CaCrF6 (R-3): calculated and measured properties

### Lattice constant a
| source | value | notes |
|---|---|---|
| r²SCAN | 5.279 Å | calculated |
| expt. | 5.336 Å | diffraction |

### Lattice constant c
| source | value | notes |
|---|---|---|
| PBEsol | 14.06 Å | calculated |
| r²SCAN | 14.23 Å | calculated |
| expt. | 14.153 Å | diffraction |

### Volume
| source | value | notes |
|---|---|---|
| SevenNet-0 (machine-learned potential) | 17.33 Å³/atom | calculated |
| PET-OMat-S (machine-learned potential) | 16.35 Å³/atom | calculated |
| LDA+U | 12.81 Å³/atom | calculated |
| r2SCAN+rVV10 | 13.34 Å³/atom | calculated |
| BEEF-vdW | 15.14 Å³/atom | calculated |
| r²SCAN | 14.3 Å³/atom | calculated |
| r2SCAN+U | 14.28 Å³/atom | calculated |
| LDA | 12.17 Å³/atom | calculated |
| HSE06 | 16.01 Å³/atom | calculated |
| r2SCANh | 14.29 Å³/atom | calculated |
| PBEsol | 15.19 Å³/atom | calculated |
| expt. | 14.54 Å³/atom | diffraction |